Q: What does r2SCANh give for Cu₁₆Hg₇SnGe₈S₃₂ (space group Cm)?
A: The computed band-gap energy is 1.24 eV.

Task: estimate the HSE result for AgTe5 (space group Cmcm).
Answer: computed band-gap energy 0.00 eV

Q: What does HSE give for ordered Mg₀.₈Cd₀.₂Se (space group Cmc2₁)?
A: The computed band-gap energy is 3.20 eV.

Task: estimate the HSE result for LaNbN₂ (space group Pnma).
Answer: computed band-gap energy 0.00 eV

Q: What does HSE give for Ag₇CuCr₈Hf₈S₃₂ (space group Fmm2)?
A: The computed band-gap energy is 1.61 eV.

Q: What does HSE give for HfTeO₅ (space group P2₁/c)?
A: The computed band-gap energy is 4.16 eV.

Experiment gives BaZn2As2 (tetragonal ThCr2Si2-type (beta), I4/mmm) a band gap of 0.23 eV (ceramic, four-probe dc conductivity).
Task: estimate the HSE result for alpha-BaZn₂As₂ (space group Pnma).
Answer: computed band-gap energy 0.72 eV

Q: What does HSE give for PbAl₂O₄ (space group Ama2)?
A: The computed band-gap energy is 5.32 eV.

Task: estimate the HSEsol result for Cu8Mg4Ge4PTe15 (space group Cm).
Answer: computed band-gap energy 0.00 eV

Q: What does HSE give for BaTi₆O₁₃ (space group P1̄)?
A: The computed band-gap energy is 4.38 eV.

Q: What does HSE give for LiCuSe2 (space group P21/c)?
A: The computed band-gap energy is 1.15 eV.

Q: What does HSE give for Pb₈Ti₇SiO₂₄ (space group Pm3̄m)?
A: The computed band-gap energy is 2.62 eV.

Task: estimate the optB86b-vdW result for GeSi₂As₃ (space group C2/m).
Answer: computed band-gap energy 0.66 eV

Task: estimate the HSEsol result for Ge₃₈Sb₇NI₈ (space group R3).
Answer: computed band-gap energy 1.41 eV

Task: estimate the HSE result for ordered HgTe₀.₂₅Se₀.₅S₀.₂₅ (space group I4̄2m).
Answer: computed band-gap energy 0.00 eV

Q: What does r2SCAN+rVV10 give for KBaVS₄ (space group Pnma)?
A: The computed band-gap energy is 1.50 eV.

In the lab, Sr2PbO4 (Pbam) shows an optical gap of 1.75 eV (roughly, at room temperature, by diffuse reflectance, on a powder).
Task: estimate the DD-RSH-CAM with spin-orbit coupling result for Sr₂PbO₄ (space group Pbam).
Answer: computed band-gap energy 3.64 eV

Q: What does HSE give for Sc₂Si₂O₇ (space group P1̄)?
A: The computed band-gap energy is 5.91 eV.

Q: What does r2SCANh give for Ga₃₅BN₃₆ (space group P3m1)?
A: The computed band-gap energy is 3.19 eV.

Measurements on Ba3In2O6 (I4/mmm) find a band gap of 2.8 eV (tetragonal, powder).
Task: estimate the evGW0 result for Ba3In2O6 (space group I4/mmm).
Answer: computed band-gap energy 2.65 eV

Task: estimate the r²SCAN result for HgP (space group R3̄m).
Answer: computed band-gap energy 0.44 eV

Task: estimate the HSE result for Sr₂SiTe₂S₂ (space group P2₁/m).
Answer: computed band-gap energy 1.72 eV

Task: estimate the r2SCAN+rVV10 result for KZnAs (space group P63/mmc).
Answer: computed band-gap energy 0.88 eV

Q: What does r²SCAN give for CeMg2Ni9 (space group R-3m)?
A: The computed band-gap energy is 0.00 eV.

Task: estimate the HSE result for BaCe₂EuO₆ (space group Pmn2₁).
Answer: computed band-gap energy 1.45 eV

Q: What does HSE give for PbGe₂O₆ (space group P4₂/mnm)?
A: The computed band-gap energy is 1.86 eV.

Q: What does an optimally tuned hybrid with spin-orbit coupling give for Hg₂ZnS₃ (space group Cmc2₁)?
A: The computed band-gap energy is 1.41 eV.

Task: estimate the HSE result for Ag₄Zn₇In₄SnTe₁₆ (space group I4̄).
Answer: computed band-gap energy 0.36 eV

Task: estimate the r2SCAN+U result for Ca8La8Mn7Fe8ZrO48 (space group P1).
Answer: computed band-gap energy 1.67 eV

Task: estimate the r²SCAN result for ordered Hf₃Ge₀.₁₂₅Si₀.₈₇₅O₈ (space group P4̄2m).
Answer: computed band-gap energy 5.10 eV

Task: estimate the G0W0 with spin-orbit coupling result for In2TeSe2 (space group I41md).
Answer: computed band-gap energy 2.49 eV

Q: What does HSE give for CoZr₆Cl₁₅ (space group Im3̄m)?
A: The computed band-gap energy is 1.82 eV.